Formula, Space group, System, Method, Result, observed
TaRuRhCo, Pmmm, -, DFT-LDA, volume per atom 13 A^3/atom, -
Ag-Cu-In compound Ag5CuIn2, "Pmm2, no. 25", [010] axis strained uniaxially by +1%, DFT (PBE), largest In–ligand distance in the first coordination shell 3.023 Å; average transverse strain -0.371 %, -
RbLuAsI, R3m, -, PBE+D3(BJ), ΔE_f -1.3 eV per atom, -
orthorhombic perovskite lanthanum scandate, -, [100] axis strained uniaxially by +1.5%, DFT (PBEsol), strain energy 1.688 meV/atom; uniaxial tensile stress (negative in compression) 2.790 GPa, -
La-Ag-Ni compound LaAgNi, "P-6m2, no. 187", -, DFT (PBE), volume per atom 23 A^3/atom, -
barium zinc selenide BaZnSe2, "P3m1, no. 156", at 2 GPa, DFT (PBE), (V − V_0)/V_0 -6.596 %, -
yttrium cadmium indium oxide YCdInO4, "R3m, no. 160", -, DFT-LDA, average electron effective mass 0.21 m0, -
titanium disulfide (TiS2), "Pca2_1, no. 29", -, DFT-LDA, theoretical energy band gap 0.3 eV, "TiS2 (CdI2 type, P-3m1): band gap = 0.3 eV (single crystal)"
Mo, Im-3m, -, DFT (PBE), volume per atom 16 A^3/atom, volume = 15.58 Å³/atom (diffraction)
simple cubic antimony, -, at 2 GPa, LDA+SOC, volume per atom 28 A^3/atom, Sb (Pm-3m) at ambient pressure: volume = 31.55 Å³/atom (diffraction)
Y2Sc3AlN6, C2/m, -, GW (G0W0 from PBEsol), theoretical minimum vertical band gap 1.843 eV, -
Ni, Fm-3m, -, DFT (PBEsol), stiffness matrix element C12 184.2 GPa; stiffness matrix element C44 146.6 GPa; maximum spin magnetic moment on a single atom 0.588 μB; Poisson's ratio from the Hill-averaged bulk and shear moduli 0.298; v_L (polycrystal) 6.272 km/s; polycrystalline shear wave velocity 3.364 km/s, "C12 = 150 GPa (fcc, single crystal), C44 = 125 GPa (cubic, single crystal, 298 K), ordered moment = 0.6 μB (for Ni, reduced to saturation at 0 K), Poisson's ratio = 0.31 (293 K), longitudinal speed of sound = 5814 m/s (293 K, unmagnetised, hard), transverse speed of sound = 3000 m/s (298 K)"